Calculations on N replacing O (site 3 of 6) in Sc₂ZnVO₆ (P1) (1/18 substitution) with PBEsol (remark: doubtful) yield a theoretical max. energy gap near EF of 1.892 eV.
With HISS, we obtain for BaZrAs₂O₈ (C2/m) a theoretical max. energy gap near EF of 6.949 eV and a theoretical occupied-unoccupied gap of 6.949 eV.
Calculations on Rb₂H₂SeO₂Cl₄ (Cmc2₁) with r2SCAN yield a theoretical max. energy gap near EF of 3.122 eV and a theoretical occupied-unoccupied gap of 3.122 eV.
Calculations on a neutral interstitial H atom in BaLa₂RuO₆ (R3̄) (simulation box of 40 atoms) with HSE06 yield a theoretical max. energy gap near EF of 1.578 eV, a theoretical occupied-unoccupied gap of 1.578 eV, a total spin moment per cell of 7 μB and a highest spin moment of any atom of 1.384 μB.
Calculations on U₃Pd₃Sb₄ (I4̄3d) with HSE06 yield a theoretical max. energy gap near EF of 0.807 eV, a theoretical occupied-unoccupied gap of 0.807 eV and a highest spin moment of any atom of 1.984 μB.
With HISS, we obtain for Nb substituting for Zr in a sheet of Hf2ZrS4Se2 (1 in 4) (remark: doubtful) a theoretical max. energy gap near EF of 1.664 eV.
With HSE06, we obtain for a neutral Ba monovacancy (site 1 of 2) in Ba₂HfTe₄ (P2₁/m) (simulation box of 28 atoms) a theoretical max. energy gap near EF of 2.177 eV and a theoretical occupied-unoccupied gap of 0.000 eV.
With B3PW91, we obtain for B-V₂O₅ a theoretical max. energy gap near EF of 3.089 eV and a theoretical occupied-unoccupied gap of 3.089 eV. Experimentally, V2O5 (orthorhombic layered (Pmmn)) has an optical gap of 2.38 eV (optical reflectance).